Calculated properties

HSE06 hybrid DFT gives the (11-20) surface of CoAuSn4 (R-3m) (13.4 Å film) a work function of 4.40 eV.
vdW-DF3-opt2 predicts that In₆Ni₃Pd (#156) has a density of states within about 0.4 eV of the Fermi level of 0.337 states/eV per atom.
DFT (PBEsol) predicts that the (100) surface plane of PdIr₂Si₂ (#127) (d_slab = 14.0 Å) has a work function of 5.10 eV.
r²SCAN-L gives substitutional Cr on the Si site in post-perovskite MgSiO₃ (16.7% Cr-doped) a net spin moment of the cell of 2 μB and a largest spin moment on one atom of 1.957 μB.
r2SCAN meta-GGA gives ScAsO₄ (#14) a volume of 10.4 Å³ per atom.
DFT (PBEsol) predicts that a neutral Se vacancy (next to 3 Cu and 1 Mn) in Cu6MnWSe8 (P-4m2) (32-atom cell) has a calculated gap between filled and empty levels of 0.032 eV.
r2SCAN meta-GGA predicts that a neutral Bi-on-Eu antisite defect in Bi₂EuO₄Cl (#123) (simulation box of 32 atoms) has a density of states within about 0.4 eV of the Fermi level of 0.118 states/eV per atom, a spin polarisation near the Fermi level of 84.94 %, a net spin moment of the cell of 18 μB and a largest spin moment on one atom of 5.881 μB.
mTASK predicts that a free-standing 2D crystal of Sn₂HfSe₆ (#162) (1 ML) has an electron affinity of 5.20 eV.
r2SCAN meta-GGA gives MnRaSbF (#129) (remark: not the ground state; doubtful) a formation energy of -1.95 eV per atom.
DFT (PBEsol) gives AgAu₈Pd₂ (#12) a formation energy of -0.07 eV per atom.
OFR2 predicts that substitutional Al on the Zn site in ordered Hf₀.₅Zr₀.₅Zn₂ (#216) (1 out of 16) (remark: doubtful: it includes the strain energy of another functional's geometry) has a substitution energy of -0.55 eV.
DFT (PBEsol) predicts that the (110) surface plane of La₂MgN₂ (#139) (d_slab = 10.6 Å) has a surface energy of 0.76 J/m².
r2SCAN meta-GGA gives the (112̄0) surface plane of PtNbGe (#187) (d_slab = 6.5 Å) a work function of 4.56 eV.
r2SCAN meta-GGA gives the neutral Ge vacancy (site 1 of 2) in Ge₂Si₃C₃ (#6) (vs. pure elements, 32 atoms/cell) a formation energy of -0.42 eV.
HSE06 hybrid DFT predicts that substitutional Hf on the U site in hexagonal U₃O₈ (11.1% Hf-doped) (remark: doubtful) has a calculated widest gap near the Fermi level of 2.598 eV. Measurements on U3O8 (Amm2) find a band gap of 1.89 eV (film, UV-vis spectroscopy).
HSE06 hybrid DFT gives the (001) surface plane of AgBS₂ (#4) (d_slab = 14.2 Å) an ionization energy of 6.08 eV.
r2SCAN meta-GGA predicts that the (110) surface plane of ordered Hg₀.₅Zn₀.₅Te (#122) (d_slab = 6.7 Å) has a surface energy of 0.25 J/m².
r2SCAN meta-GGA gives C substituting for B (site 3 of 3) in GdB4 (P4/mbm) (1 in 32) a substitution energy of 1.44 eV.
r²SCAN+rVV10 predicts that substitutional Fe on the Cu site in SnZnCu₂Se₄ (#121) (1 out of 10) has a net spin moment of the cell of 3.088 μB and a largest spin moment on one atom of 3.024 μB.
DFT-LDA gives the neutral Ag vacancy in Zn₇Ag₂ (#162) (supercell of 27 atoms, under zinc-rich conditions) (remark: doubtful: it includes the strain energy of another functional's geometry) a formation energy of 1.62 eV.
DFT-LDA gives Nb₂PdS₆ (#12) a density of states within about 0.4 eV of the Fermi level of 0.180 states/eV per atom.
DFT (PBEsol) gives Fe substituting for Nb in NbIr3 (Pm-3m) (1 in 8) a substitution energy of 2.50 eV.
rev-vdW-DF2 gives a neutral P-on-As antisite defect (site 1 of 2) in Sc₆As₃PS₂ (#12) (simulation box of 36 atoms) a density of states within about 0.4 eV of the Fermi level of 0.314 states/eV per atom.
optB88-vdW predicts that substitutional Mo on the Zr site (3-fold site) in Zr₃C₂Sn (#194) (1 out of 18) (remark: doubtful: it includes the strain energy of another functional's geometry) has a substitution energy of 2.12 eV.